With HSE06, we obtain for a 2D slab of In2TeSe a calculated lowest direct bandgap of 1.925 eV.
Calculations on CsRbH2 in P4/mmm with WC yield a calculated lowest direct bandgap of 2.032 eV.
With PBE, we obtain for In7GaP6As2 in Pm (remark: doubtful: the gap is so narrow that the bands may be crossed or inverted) a calculated lowest direct bandgap of 0.124 eV.
With GW (G₀W₀@PBE), we obtain for CsCl (cesium chloride) in Pm-3m (on the lattice of CsBr) a calculated lowest direct bandgap of 7.191 eV. In the lab, unstrained CsCl (Pm-3m) shows a band gap of 8.3 eV.